At the r²SCAN+rVV10 level, B$_{8}$O$_{3}$S$_{6}$ in C2, No. 5 (spin-unpolarized) shows a bulk modulus of 44 GPa.
According to r²SCAN+rVV10, Bi$_{2}$Se$_{3}$ in P2$_{1}$/m, No. 11 has a bulk modulus of 27 GPa. Measurements on Bi2Se3 (rhombohedral tetradymite, R-3m) find a bulk modulus of 53 GPa (300 K, high-pressure powder XRD).
At the r²SCAN+U+rVV10 level, Ni$_{2}$Fe$_{10}$O$_{15}$(SeO$_{3}$)$_{2}$ in P321, No. 150 shows a bulk modulus of 92 GPa.
According to DFT-r2SCAN, TcNi2B2 in C2/m has a bulk modulus of 288 GPa.
According to r²SCAN+U, Be$_{4}$NiO$_{5}$ in Pmn2$_{1}$, No. 31 has a bulk modulus of 218 GPa.
At the DFT-r2SCAN level, KGdYCl$_{4}$ in P1, No. 1 shows a bulk modulus of 31 GPa.
At the r²SCAN+rVV10 level, Li$_{4}$MnTe$_{3}$ in P$\bar{3}$m1, No. 164 shows a bulk modulus of 25 GPa.
At the r²SCAN+U level, In$_{2}$VO$_{5}$ in Pna2$_{1}$, No. 33 shows a bulk modulus of 185 GPa.
At the DFT-r2SCAN level, FeAu$_{2}$ in I4/mmm, No. 139 shows a bulk modulus of 148 GPa.
At the DFT-PBEsol level, CrFeB2 in Pmc21 shows a bulk modulus of 302 GPa.
According to DFT-r2SCAN, CaFeSn3 in Pm-3n has a bulk modulus of 55 GPa.
According to DFT-r2SCAN, Zr10RhSnSb4 in I422 has a bulk modulus of 121 GPa.
At the r²SCAN+rVV10 level, BaCl2 in R-3m shows a bulk modulus of 17 GPa. When BaCl2 (Pnma) is measured, the bulk modulus is 47.2 GPa.
At the r²SCAN+rVV10 level, K3Mg3Co5Ir4O24 in P312 shows a bulk modulus of 54 GPa.
According to DFT-r2SCAN, Na2CdSiO4 in I-42m has a bulk modulus of 86 GPa.
At the DFT-r2SCAN level, Nb4Cr2FeBe6 in R-3m shows a bulk modulus of 136 GPa.
At the r²SCAN+rVV10 level, Si$_{2}$O$_{3}$NH in R3m, No. 160 shows a bulk modulus of 25 GPa.
At the DFT-r2SCAN level, MgHgSi2P4 in I-4 shows a bulk modulus of 82 GPa.
At the r²SCAN+U level, Li$_{2}$V$_{3}$O$_{5}$ in P4$_{2}$/m, No. 84 shows a bulk modulus of 165 GPa.
According to DFT-r2SCAN, Mg5Ta3N8 in R-3m has a bulk modulus of 212 GPa.
At the DFT-r2SCAN level, CrV$_{7}$Si$_{3}$BO$_{16}$ in R3m, No. 160 shows a bulk modulus of 219 GPa.
At the r²SCAN+U+rVV10 level, FeAs$_{2}$O$_{4}$ in P4$_{2}$/mbc, No. 135 shows a bulk modulus of 66 GPa.
At the DFT-r2SCAN level, CdAuS$_{2}$ in P$\bar{1}$, No. 2 shows a bulk modulus of 51 GPa.
According to r²SCAN+U, TiRuOsO$_{6}$ in P4$_{2}$nm, No. 102 has a bulk modulus of 263 GPa.